DFT results

According to LDA (VWN), YTaO4 (P-4m2) has a hole effective mass (harmonic mean over directions) of 1.341 mₑ.
At the GGA-PBEsol level, MgCd5Se3Te3 (P3m1) (-1% uniaxial strain along [0001]) shows a CBM effective mass of 0.07 mₑ.
At the GGA-PBE level, Sc₂ZnS₂Se₂ (Cmm2) shows a ΔEf of -1.33 eV/atom.
According to GGA-PBE, Ba2TiSnO6 (Pmm2) has an average volume per atom of 14.1 Å³ per atom.
At the PET-MAD-S 1.6 (machine-learned potential) level, niobium aluminum antimonide (Nb₆AlSb) (Pm-3) (+1.5% uniaxial strain along [111]) shows an elastic strain energy of 1.816 meV atom⁻¹ and a uniaxial stress (+ tensile, − compressive) of 2.215 GPa.
According to GFN1-xTB (tight binding), In₆P₅As (C222) has a Hill-averaged shear modulus GH of 23.59 GPa, a Hill-averaged Young's modulus of 63.15 GPa, a Poisson's ratio from the Hill-averaged bulk and shear moduli of 0.338, a hardness (Vickers, empirical estimate) of 3.563 GPa, a longitudinal wave velocity of the polycrystalline aggregate of 4.514 km s⁻¹ and a polycrystalline transverse sound velocity of 2.231 km s⁻¹.
According to HSE, a 2D sheet of PbSnSSe (remark: doubtful) has a valence band maximum below the vacuum level of 3.78 eV.
According to GGA-PBE, ordered PbZr₀.₅Ti₀.₅O₃ (Pmm2) (-2.25% biaxial strain in the (100) plane, other dimensions held) has an elastic strain energy of 12.18 meV atom⁻¹ and a half-trace of the in-plane stress tensor (compression negative) of -6.378 GPa.
According to r2SCAN+SOC, rocksalt NbC (Fm-3m) has an average volume per atom of 11.3 Å³ per atom. When it is measured, the volume is 11.16 Å³/atom (diffraction).
According to RPBE, PbAl2HfO6 (P4/mmm) has an average volume per atom of 10.6 Å³ per atom.
At the PET-OMat-S (machine-learned potential) level, SnC₅Si₂ (Cm) shows a Hill-averaged shear modulus GH of 97.67 GPa and a Hill-averaged Young's modulus of 247.4 GPa.
At the MACE-MPA-0 (machine-learned potential) level, β-MnO₂ (P4₂/mnm) shows an average volume per atom of 9.8 Å³ per atom. Experimentally, MnO2 (P42/mnm) has a volume of 9.25 Å³/atom (diffraction).
According to PW91, ordered In₀.₅Al₀.₅P (P-4m2) (-0.5% biaxial strain in the (001) plane) has a theoretical band gap of 1.57 eV. As measured, In0.5Al0.5P (zincblende random alloy, F-43m) has a smallest direct gap of 2.6 eV (film, low-temperature optical absorption).
At the LDA level, hafnium tin selenide (HfSnSe₄) (P-3m1) (at 3 GPa) shows an average volume per atom of 22.5 Å³ per atom.
According to HSE06@PBE, defect chalcopyrite In₂ZnTe₄ has a theoretical band gap of 1.66 eV. Measurements on In2ZnTe4 (I-4) find a band gap of 1.4 eV (roughly, a direct gap, at an unstated temperature, by optical absorption).
According to r²SCAN, Si7Ge (P-43m) has a theoretical band gap of 0.59 eV.
At the GFN1-xTB (tight binding) level, 2H-WSe₂ (-1% biaxial strain in the (0001) plane) (remark: without LO-TO splitting) shows a highest Γ-point phonon frequency of 314 1/cm. Experiment gives unstrained WSe2 (P63/mmc) a highest zone-centre phonon of 310 cm⁻¹ (resonant Raman scattering).
According to MACE-MPA-0 (machine-learned potential), Zr₂CN (P4/mmm) (+1.5% uniaxial strain along [001]) has an elastic strain energy of 4.019 meV atom⁻¹ and a uniaxial stress (+ tensile, − compressive) of 6.695 GPa.
At the PW91 level, 2H-AlN (at 10 GPa) shows a bulk modulus B of 232 GPa. As measured, AlN (wurtzite, P63mc) at ambient pressure has a bulk modulus of 210 GPa (derived from measured elastic constants).
At the PET-OMat-S (machine-learned potential) level, ScAlBi₂ intermetallic (R3m) (remark: without LO-TO splitting) shows a highest Γ-point phonon frequency of 263 1/cm.
At the GGA-PBE level, cubic Si₃N₄ (+3.6% shear strain between [001] and [110]) shows an elastic strain energy of 11.15 meV atom⁻¹ and a shearing stress (τ) of 11.75 GPa.
According to LDA+SOC, AgAl (P-6m2) (+2.4% biaxial strain in the (0001) plane) has an electronic DOS in a window of about ±0.2 eV centered on the Fermi energy of 0.264 states/eV per atom and a mean magnitude of the group velocity on the Fermi surface of 9.681 10⁵ m/s.
At the GGA-PBE level, cubic BiLi₃ shows an average volume per atom of 19.5 Å³ per atom.
According to GGA-PBEsol, niobium nickel silicide (NbNiSi) (F-43m) (at 6 GPa) has an electronic DOS in a window of about ±0.2 eV centered on the Fermi energy of 0.900 states/eV per atom and a mean magnitude of the group velocity on the Fermi surface of 3.224 10⁵ m/s.
According to PBE+D3(BJ), In₂ZnSiO₆ (P-6m2) has an average volume per atom of 11.8 Å³ per atom.
According to r2SCANh, In6SbAs5 (P3m1) (-3% uniaxial strain along [0001], other dimensions held) (remark: doubtful: the run may have ended in a false, metastable or unconverged electronic or spin state) has a theoretical minimum vertical band gap of 0.166 eV.
According to Buckingham (force field), TiO₂(B) (C2/m) has an average volume per atom of 11.9 Å³ per atom. When TiO2 (P42/mnm) is measured, the volume is 10.39 Å³/atom (diffraction).
According to GGA-PBE, PdCo₅Ge₂Si (Amm2) (on the lattice of Pt5PdGe2Si) has a theoretical band gap of 0.00 eV.
At the MACE-MPA-0 (machine-learned potential) level, FePd₂Ni₃ intermetallic (P4mm) shows a lowest optical phonon frequency at Γ (imaginary shown as negative) of 88.91 1/cm.
According to GGA-PBE, magnesium tin titanium oxide (Mg₂SnTiO₆) (P4mm) (remark: without LO-TO splitting) has a highest Γ-point phonon frequency of 827 1/cm.
At the GGA-PBEsol level, Ta₃Si₃C₅ (Cm) shows a mean bond length between the Ta site and its 9 nearest neighbours of 2.465 Å.
According to revTPSS, barium titanium tin oxide (Ba₃Ti₂SnO₉) (Pmm2) has a CBM effective mass of 1.39 mₑ.